Compound, Space group, experiment, Method, Average volume per atom [Å^3/atom]
KVO3, Pbcm, volume 15.87 Å³/atom (diffraction), r²SCAN+rVV10, 15.2
BiPO4, I41/amd, BiPO4 (P21/m): volume 13.44 Å³/atom (diffraction), r2SCAN, 13.1
Be2Pt2Si, "P-3m1, no. 164", -, PBEsol, 13.4
La3O6Sb, "Cmc2_1, no. 36", -, HSE06, 17.3
NaO6W2, "I4/mmm, no. 139", -, PBEsol, 12.5
Cl6OSW, "P1, no. 1", -, r²SCAN+rVV10, 24.2
Co2KO4Sr, "I-4, no. 82", -, r²SCAN+U, 14.7
As2ClCu, "R3m, no. 160", -, r2SCAN, 22.3
Ga2MgS4, "I-4, no. 82", Ga2MgS4 (C2/c): volume 20.81 Å³/atom (diffraction), r2SCAN, 22.2
AlCl6CuHg, "C2, no. 5", -, r²SCAN+D4, 26.5
I5KSn2, "I4/mcm, no. 140", -, r²SCAN+rVV10, 37.7
LiP4, C2/m, -, r2SCAN, 19.8
MoSiZr, "P-62m, no. 189", -, r2SCAN, 16.8
AsBr6Sb, "R3, no. 146", -, r²SCAN+D3, 35.2
ordered Cs1.5K0.5Te, "Cmcm, no. 63", -, r2SCAN, 55.0
antifluorite K2Te, -, volume 46.50 Å³/atom (diffraction), r2SCAN, 45.6
BPN2, P21, -, r2SCAN, 9.4
GeTe, "P6_3mc, no. 186", GeTe (Fm-3m): volume 27.27 Å³/atom (diffraction), r²SCAN+rVV10, 37.3
Hf2S4Sc, "Cmmm, no. 65", -, PBEsol, 18.5
As2O6Pb, "P-31m, no. 162", -, r2SCAN, 12.7
ordered InI0.5Cl0.5, "R-3m, no. 166", -, r²SCAN+rVV10, 33.5
Y3Pa2Ir3, P63/mcm, -, r2SCAN, 22.9
O6Pb2TeZn, "R3m, no. 160", -, r2SCAN, 13.0
B8 MgTe, -, MgTe (P63mc): volume 33.00 Å³/atom (diffraction), r²SCAN+rVV10, 26.0
Co2Si2Y, "I4/mmm, no. 139", -, r²SCAN+rVV10, 14.3
H6LuSrTc, "F-43m, no. 216", -, r2SCAN, 10.5
CF4MgZr2, "P-3m1, no. 164", -, r²SCAN+rVV10, 12.7
HfSnN2, R3m, -, PBE, 16.0
AuH2Ra, "I4/mcm, no. 140", -, r²SCAN+rVV10, 18.5
K4H3Cl, Pm-3m, -, rev-vdW-DF2, 26.0
B2Co3Sc, "P6/mmm, no. 191", volume 10.23 Å³/atom (diffraction), r2SCAN, 10.1
Os2Tc, "P6_3/mmc, no. 194", -, r2SCAN, 14.1